DFT results

GeBi2S2Te2 (space group I-4m2), 2 GPa; PBEsol; volume: 26 Å³ per atom
CdHg2Te3 (space group C2); MACE-MPA-0 (machine-learned potential); volume: 34 Å³ per atom
Sr2ZrTiO6 (space group Fm-3m), -2% uniaxial strain along [001]; PBE; volume: 13 Å³ per atom
BST 50/50 (BaSrTi2O6) (space group P4/mmm), +1.2% biaxial strain parallel to (100); rigid-ion Morse (force field); volume: 13 Å³ per atom
La5YO9 (space group P3m1), -2.4% biaxial strain in the (0001) plane; MACE-MPA-0+D3(BJ) (machine-learned potential); volume: 15 Å³ per atom
magnesium monoxide (MgO), -1.5% biaxial strain parallel to (111); rigid-ion Morse (force field); volume: 9 Å³ per atom; vs measured: unstrained MgO (Fm-3m): volume = 9.35 Å³/atom (300 K, diffraction)
CoMnO3 (space group R-3), +3% uniaxial strain along [0001]; PBEsol; volume: 9 Å³ per atom
NaScF4 (space group R-3m); SCAN; volume: 12 Å³ per atom; vs measured: NaScF4 (P31): volume = 12.50 Å³/atom (293 K, diffraction)
CsKF2 (space group P4/mmm); r2SCAN+D3(BJ); volume: 23 Å³ per atom
hexagonal close-packed metallic rhodium, 1.5 GPa; PBEsol; volume: 13 Å³ per atom; vs measured: Rh (Fm-3m) at ambient pressure: volume = 13.75 Å³/atom (diffraction)
silver metaantimonate (AgSbO3) (space group Pm-3m); PET-OMat-S (machine-learned potential); volume: 13 Å³ per atom; vs measured: AgSbO3 (Fd-3m): volume = 13.44 Å³/atom (298 K, diffraction)
LiGaAsCl (space group I212121), +2% biaxial strain parallel to (010); RPBE; volume: 26 Å³ per atom
B2 RuNb (space group Pm-3m); r2SCAN+rVV10; volume: 16 Å³ per atom; vs measured: volume = 16.14 Å³/atom (diffraction)
CoNi2Cu2 (space group R3m), -1.5% biaxial strain parallel to (0001); EAM (force field); volume: 11 Å³ per atom
Cd5Al3 (space group F222); PET-OMat-S (machine-learned potential); volume: 21 Å³ per atom
Cd3SeTe2 (space group C222), -3% biaxial strain parallel to (100); PBE; volume: 29 Å³ per atom
Ga2PAs (space group P3m1), +0.8% uniaxial strain parallel to [0001]; PET-OMat-S+D3(BJ) (machine-learned potential); volume: 22 Å³ per atom
Ga4AlP2As3 (space group R3m), -2.25% biaxial strain parallel to (0001); PET-OMat-S+D3(BJ) (machine-learned potential); volume: 21 Å³ per atom
B2 TiZn (space group Pm-3m); PBEsol; volume: 15 Å³ per atom
δ-tungsten mononitride; SevenNet-0 (machine-learned potential); volume: 10 Å³ per atom; vs measured: volume = 10.23 Å³/atom (diffraction)
ErNiGe (space group Pnma); PBE; volume: 17 Å³ per atom
AlBPSb (space group R3m); PET-OMAD-S (machine-learned potential); volume: 19 Å³ per atom
VTiSi4 (space group Amm2); PET-OMat-S (machine-learned potential); volume: 14 Å³ per atom
TaNb2P3 (space group Immm); PBEsol; volume: 16 Å³ per atom
Zn2SnGeO6 (space group R3); LDA; volume: 10 Å³ per atom
ZrW2Mo (space group P2/m), at 20 GPa; EAM (force field); volume: 16 Å³ per atom
molybdenum(IV) oxide (MoO2) (space group Fm-3m); PBEsol (remark: doubtful); volume: 10 Å³ per atom; vs measured: MoO2 (P21/c): volume = 10.96 Å³/atom (diffraction)
RuNiSi2 (space group P4/mmm), 6 GPa; PBE; volume: 12 Å³ per atom
SrIn2SbP (space group P63mc); PBE; volume: 31 Å³ per atom
BaCdBiF (space group P4/nmm), +2% uniaxial strain parallel to [001]; PET-MAD-S 1.6 (machine-learned potential); volume: 27 Å³ per atom
In2CoF4 (space group I4/mmm); PET-OMat-S (machine-learned potential); volume: 17 Å³ per atom
Pb6HgZnTe8 (space group P2/m); PBE; volume: 35 Å³ per atom